Benchmark for UFe2Si2 (I4/mmm)

### Lattice constant a
| source | value | notes |
|---|---|---|
| DFT (PBEsol) | 3.904 Å | calculated |
| lab | 3.945 Å | - |
| lab | 3.951 Å | ThCr2Si2 type |

### Lattice constant c
| source | value | notes |
|---|---|---|
| DFT (PBEsol) | 9.152 Å | calculated |
| lab | 9.544 Å | - |

### Band gap
| source | value | notes |
|---|---|---|
| TM | 0.00 eV | calculated |
| LDA (VWN) | 0.00 eV | calculated |
| DFT (r2SCAN) | 0.00 eV | calculated |
| vdW-DF-cx+SOC | 0.00 eV | calculated |
| DFT (PBEsol) | 0.00 eV | calculated |
| PBEsol+SOC | 0.00 eV | calculated |
| SOGGA | 0.00 eV | calculated |
| DFT (PBE) | 0.00 eV | calculated |
| DFT-LDA | 0.00 eV | calculated |
| lab | 0 eV | ThCr2Si2 type, a metal, no gap |